Cd₃Zn₄Se₇ [R3m] (-1% (0001) biaxial strain) was studied in PBEsol, where its volume equals 24.4 Å³/atom. Within SG4, In₂GaSb₃ [P3m1] is found to have a volume of 32.5 Å³/atom. MgCd₅ [P-62m] was studied in LDA, where its volume equals 19.8 Å³/atom. InGa4Al3N8 [R3m] was studied in PBEsol, where its volume equals 11.5 Å³/atom. Within r²SCAN, ordered Sn₀.₅Ge₀.₅Se₂ [C2] (-3% [100] uniaxial strain) is found to have a volume of 29.9 Å³/atom. MgMo₄AlC₂ [P-6m2] was studied in SOGGA, where its volume equals 13.5 Å³/atom. Within PET-OMAD-S (machine-learned potential), Ca₆PtAg [Amm2] is found to have a volume of 31.0 Å³/atom. ScInAl2N4 [P-4m2] (at 5 GPa) was studied in BLYP, where its volume equals 12.8 Å³/atom. Sr₂Ca₂Bi₂S [I4/mmm] (-4.5% [001] uniaxial strain) was studied in r²SCAN, where its volume equals 32.9 Å³/atom. Within PBEsol, CeIr [P63/mmc] is found to have a volume of 22.4 Å³/atom. Within PET-OMat-S (machine-learned potential), Cs₅K₃S₂Se₂ [Cm] (+2.4% [100] uniaxial strain) is found to have a volume of 44.9 Å³/atom. K₄BeBi₂ [R-3m] was studied in HSE06, where its volume equals 42.8 Å³/atom. Within BEEF-vdW, PtSSe [P3m1] (remark: doubtful: it relaxed to a cell whose proportions differ from the given one's by over 8%) is found to have a volume of 22.9 Å³/atom. β-WC was studied in r2SCAN-L, where its volume equals 10.5 Å³/atom. Measurements on WC (P-6m2) find a volume of 10.38 Å³/atom (diffraction). Within r²SCAN, Li₃Zr₃PdPt₂Ga₃ [Imm2] is found to have a volume of 15.7 Å³/atom. Within r²SCAN, Ir₄P₄Te₃S [R3] is found to have a volume of 17.8 Å³/atom.